MnCuF6 in R-3 (on the lattice of MnAgF6) was studied in r2SCAN+rVV10, where its net magnetization equals 0.50 μB per atom.

Within GGA-PBEsol, Ta5Fe in P4/mmm (under biaxial strain of +1.2% in the (100) plane) is found to have a net magnetization of 0.07 μB per atom.

Zr2VFe3 in R-3m (at 8 GPa) was studied in r2SCAN meta-GGA (remark: doubtful), where its net magnetization equals 0.61 μB per atom.

Within MS1, CrFe4Pd in F-43m is found to have a net magnetization of 1.99 μB per atom.

Within HSE06 hybrid DFT, CuFeSb in P4/nmm is found to have a net magnetization of 0.91 μB per atom. As measured, it has a saturation moment per atom of 0.5667 μB (polycrystal, 2 K, SQUID magnetometry).

Within GGA-PBEsol, NiCu in Pmma (cell parameters taken from PtCu) is found to have a net magnetization of 0.17 μB per atom.

Within mBEEF, Fe4Pd5 in I4/mmm is found to have a net magnetization of 1.61 μB per atom.

Within AM05, YCo4Ga in F-43m is found to have a net magnetization of 0.75 μB per atom. In experiments on YCo4Ga (alloy, P6/mmm), the saturation moment per atom is 0.7167 μB (4 K, magnetisation to 9 T).

Within WC, VFeSb in P6_3/mmc (-1.5% uniaxial deformation along [1-100]) (remark: doubtful) is found to have a net magnetization of 0.00 μB per atom.

Ba3CoN2O in P4/mmm was studied in PBEsol+SOC, where its net magnetization equals 0.22 μB per atom.

Within vdW-DF2, Ir10CoNi in I4/mmm is found to have a net magnetization of 0.17 μB per atom.

MnTe in Cmc21 (+2.4% uniaxial strain along [100]) was studied in GGA-PBEsol, where its net magnetization equals 0.00 μB per atom.

Ti3InO in Pm-3m was studied in MGGAC, where its net magnetization equals 0.61 μB per atom.

Within r2SCAN-L, NiSnF6 in R-3 (-3% uniaxial strain along [0001]) is found to have a net magnetization of 0.25 μB per atom.

WV3S8 in P-6m2 (cell parameters taken from WMo3S8) was studied in DFT-LDA, where its net magnetization equals 0.07 μB per atom.

Within HSE06 hybrid DFT, MnZrF6 in R-3 (cell parameters taken from MnVF6) is found to have a net magnetization of 0.62 μB per atom.

Within optPBE-vdW, TaTiPd4Zn2 in Cmmm is found to have a net magnetization of 0.08 μB per atom.

AgNi2VS4 in P-42m (under uniaxial strain of +2.4% in the [110] direction, other dimensions fixed) was studied in r2SCAN+rVV10, where its net magnetization equals 0.25 μB per atom.

Sr8Co3Ru in Pm-3m (cell parameters taken from Sr8RuIr3) was studied in GGA-PBEsol (remark: doubtful), where its net magnetization equals 0.14 μB per atom.

Within PBEsol+U, tetragonal rutile VO2 is found to have a net magnetization of 0.33 μB per atom.

gamma′-Ni3Al in Pm-3m (-1% uniaxial strain along [001]) was studied in GGA-PBEsol, where its net magnetization equals 0.18 μB per atom. When unstrained Ni3Al (Pm-3m) is measured, the net moment is 0.0563 μB/atom (at a low temperature).

TiTaCoAl5 in P4/mmm (on the lattice of TiTaNbAl5) was studied in AM05, where its net magnetization equals 0.28 μB per atom.

Within GGA-PBEsol, GeMoO4 in I41md is found to have a net magnetization of 0.26 μB per atom.

Within DFT-LDA, Na2MnSnS4 in I-4 (biaxially strained by +3% in the (001) plane, cell otherwise fixed) is found to have a net magnetization of 0.00 μB per atom.